DFT results

Formula	Space group	System	Theory	Remark	Result	expt.
Al$_{4}$CuNi$_{2}$	R$\bar{3}$m, no. 166	-	r²SCAN-L	doubtful: it includes the strain energy of another functional's geometry	formation energy -0.5 eV/atom	-
Ni$_{3}$Pt$_{4}$Co$_{2}$ (001)	C2/m, no. 12	12.8 Å thick	HISS	-	density of states within about 0.2 eV of the Fermi level 0.282 states/eV per atom; spin polarisation near the Fermi level -14.30 %; largest spin moment on one atom 2.310 μB	-
AlPt$_{2}$MgCa (100)	I$\bar{4}$m2, no. 119	10.2 Å thick	r²SCAN	-	surface energy 1.1 J/m2	-
Sn$_{3}$Au$_{3}$Ca (010)	P2$_{1}$/m, no. 11	4.7 Å thick	LDA	doubtful	density of states within about 0.2 eV of the Fermi level 0.347 states/eV per atom	-
Sn$_{3}$AgHf$_{5}$	P6$_{3}$/mcm, no. 193	yttrium incorporated on the hafnium sublattice (Y$_{Hf}$) (7-fold site), 1/20 substitution	HSEsol	-	density of states within about 0.4 eV of the Fermi level 0.534 states/eV per atom	-
Pt2S3Se	-	neutral S-on-Se antisite in a sheet, 36-atom cell	HSEsol	-	theoretical widest gap near the Fermi level 2.414 eV; theoretical gap between filled and empty levels 2.414 eV	-
BiCaO$_{2}$I (100)	I4mm, no. 107	4.0 Å thick	HSE06	-	theoretical band gap 3.4 eV	-
Zn$_{4}$Ba$_{3}$Ge$_{2}$ (110)	C2/m, no. 12	12.4 Å thick	r²SCAN+SOC	-	density of states within about 0.2 eV of the Fermi level 0.588 states/eV per atom	-
Cu$_{3}$AsSe$_{4}$	P$\bar{4}$3m, no. 215	antimony incorporated on the arsenic sublattice (Sb$_{As}$), 1/8 substitution	LDA	-	density of states within about 0.4 eV of the Fermi level 0.455 states/eV per atom	-
ZrS$_{2}$ (001)	Fd$\bar{3}$m, no. 227	7.7 Å thick	r²SCAN	-	ionization energy 6.0 eV	ZrS2 (P-3m1): ionisation energy = 6.9 eV (single crystal, (001) face, photoemission threshold)
chalcopyrite SnZnAs$_{2}$	I$\bar{4}$2d, no. 122	-	PBEsol+D3(BJ)+U	-	theoretical band gap 0.3 eV	band gap = 0.67 eV
In$_{2}$Zn$_{5}$Te$_{6}$Se$_{2}$	Cm, no. 8	-	r²SCAN	-	hole mass (harmonic mean over directions) 0.313 m_e; energy of mixing from Zn5In2Se8 and Zn5In2Te8 in the I-4m2 structure 14.41 meV/atom	-